Compound & Symmetry & Method & Atomic volume [Å^3/atom] & experiment \\
\hline
TiPt & P-3m1 & DFT-r2SCAN & 15.7 & TiPt (Pm-3m): volume 16.26 Å³/atom (diffraction) \\
Na2CuIn3 & Cm & DFT-r2SCAN & 24.4 & - \\
Rb2Te2 & P-62m & DFT-r2SCAN & 48.3 & - \\
SrCa(O2)2 & C2 & r2SCANh & 13.8 & - \\
Cd3InAlO6 & R3m & DFT-r2SCAN & 13.7 & - \\
PbSn3Se4 & Pm & r2SCAN+rVV10 & 27.6 & - \\
Ba2Ti2O5 & P4/mmm & DFT-r2SCAN & 14.4 & - \\
BaSrAuN & Cmcm & DFT-r2SCAN & 25.5 & - \\
BaYZn2Ge2 & P6_3/mmc & DFT-r2SCAN & 23.6 & - \\
Y4Co3Ga16 & P4/mmm & DFT-r2SCAN & 17.1 & - \\
Ca2AlF7 & Pnma & r2SCAN+rVV10 & 12.6 & volume 12.84 Å³/atom (diffraction) \\
Na2ZnSnS4 & I-4 & DFT-r2SCAN & 24.5 & - \\
BaAgBiSe3 & P2_1/m & r2SCAN+rVV10 & 28.6 & - \\
GaAlSnTe & Cc & r2SCAN+rVV10 & 29.8 & - \\
CsSb2F7 & C2/c & r2SCAN+rVV10 & 17.4 & volume 18.58 Å³/atom (diffraction) \\
ReTe2 & P-1 & r2SCAN+rVV10 & 26.0 & - \\